DFT results

AuMgCu2 (P4/mmm) | HISS | lowest optical-branch frequency at the BZ center (negative for an imaginary mode) 114.9 1/cm
Zn3CdSSe3 (P3m1, no. 156), lattice fixed to that of MgZn3SSe3 | DD-RSH-CAM | calculated energy band gap 2.48 eV
AuCaP (P63/mmc, no. 194) | DFT-PBEsol | ρ_calc 7.327 g cm⁻³ | mean nearest-neighbor separation 2.672 Å | cell length a 4.230 Å | c lattice constant 7.839 Å | mean distance d_avg of the 10 nearest atoms from the P site 3.003 Å [expt.: a = 4.245, c = 7.87 Å (diffraction)]
InRhHf4 (P4/mmm, no. 123) | DFT (LDA) | volume 19.3 Å3/atom
GaPtMg2O6 (R3, no. 146) | DFT-PBEsol | volume 10.2 Å3/atom
Li2Ca3Sr (P4mm, no. 99) | DFT-PBEsol (remark: without LO-TO splitting) | highest phonon wavenumber at q = 0 (without LO–TO splitting) 255 1/cm
ScCaNaF6 (P3, no. 143) | vdW-DF2 | volume 12.0 Å3/atom
Al2NbCu (P4/mmm, no. 123) | DFT-r2SCAN | ρph(300 K) in the ab plane 7.928 uOhm cm | ρph(300 K) along c 7.594 uOhm cm | λep 0.146 | mean free path of electrons at room temperature 23.49 nm
Nb4GaC2P (P-6m2) | PET-MAD-S 1.6 (machine-learned potential) | lowest optical-branch frequency at the BZ center (negative for an imaginary mode) 87.83 1/cm
Al2CaC2 (P-3m1, no. 164) | DFT-PBEsol | static relative permittivity 19.6
In5NAs3Sb (R3m, no. 160), at p = 2 GPa | SevenNet-0 (machine-learned potential) | lowest optical-branch frequency at the BZ center (negative for an imaginary mode) 16.85 1/cm
Cu3Al2Ge (R-3m, no. 166) | r2SCAN+SOC | volume 13.7 Å3/atom
CaLuLiS3 (C2/m) | DFT-PBEsol | volume 19.8 Å3/atom
PbFe2O4 (Fd-3m, no. 227) | PBEsol+DMFT (remark: not the ground state) | calculated energy band gap 3.54 eV
AlGaCu2Te4 (I-4, no. 82) | DFT-PBEsol | bulk modulus 57 GPa
CdRh5 (P4/mmm, no. 123) | PET-OMAD-S (machine-learned potential) | volume 14.3 Å3/atom
AgLuSr2F8 (I4/mmm, no. 139) | PET-MAD-S 1.6+D3(BJ) (machine-learned potential) | bulk modulus 83 GPa
ScInGa2N4 (C2/m) | B3PW91 | calculated energy band gap 2.95 eV
Al2ZnCu4Ti (P4/mmm, no. 123) | MACE-MPA-0 (machine-learned potential) | volume 13.5 Å3/atom
PdNiP (P-62m, no. 189) | DFT-PBEsol (remark: doubtful: it relaxed to a cell whose proportions differ from the given one's by over 8%) | formation energy per atom -0.36 eV/atom
PbGeSi4 (P3m1, no. 156) | DFT-PBEsol | lowest optical-branch frequency at the BZ center (negative for an imaginary mode) 44.40 1/cm | average lattice thermal conductivity at room temperature 20.60 W/(m·K) | κ_lat ⊥ c at room temperature 25.60 W/(m·K) | c-axis component of the lattice thermal conductivity tensor at room temperature 10.61 W/(m·K) | orientation-averaged phonon thermal conductivity at room temperature for isotopically pure material 22.05 W/(m·K)
Nb3TaC3 (R3m, no. 160) | DFT-PBEsol | volume 12.2 Å3/atom
PbSnSeTe (Pmm2, no. 25) | DFT-PBEsol | volume 30.6 Å3/atom
double perovskite BiInCs2Cl6 | B1WC | volume 35.3 Å3/atom
HgAg2GeS3Te (Cm, no. 8), ε_biax = +3% in the (001) plane | DFT-r2SCAN | volume 25.4 Å3/atom
In2Ga3As4Sb (Cm) | DFT-r2SCAN | conduction-band effective mass 0.02 mₑ
Mo3AlGa2Sb3 (Fmm2) | MACE-MPA-0 (machine-learned potential) | isotropic shear modulus μ (Hill approximation) 82.50 GPa | E_Hill 207.3 GPa | ω_max(Γ) of the simulation cell 277.0 1/cm | formation energy referenced to the I4mm phases of MoAlSb and MoGaSb -2.040 meV per atom | Poisson's ratio (Voigt–Reuss–Hill average) 0.256 | isotropic aggregate VP 5.377 km/s
Zn2MgSrF8 (Cmmm, no. 65) | GLLB-SC (remark: doubtful) | hole eff. mass (directional harmonic avg.) 4.082 mₑ
GaAlIn2As2PSb (Pm) | DFT-PBEsol | isotropic aggregate VP 4.459 km/s | polycrystalline transverse sound velocity 2.446 km/s | Debye temperature from elastic constants 273.3 K
PbCa2Se3 (P-3m1, no. 164) | DFT-r2SCAN | ρ_calc 5.286 g cm⁻³ | mean nearest-neighbor separation 2.997 Å | cell length a 4.253 Å | c lattice constant 10.52 Å | mean distance d_avg of the 6 nearest atoms from the Pb site 3.088 Å
marcasite iron ditelluride (Pnnm, no. 58) | DFT-HSE06 | calculated energy band gap 1.12 eV [expt.: band gap = 0.35 eV (electrical transport)]
Cu2CaO4 (I41/a, no. 88) | r2SCAN0 | calculated Eg (direct) 3.194 eV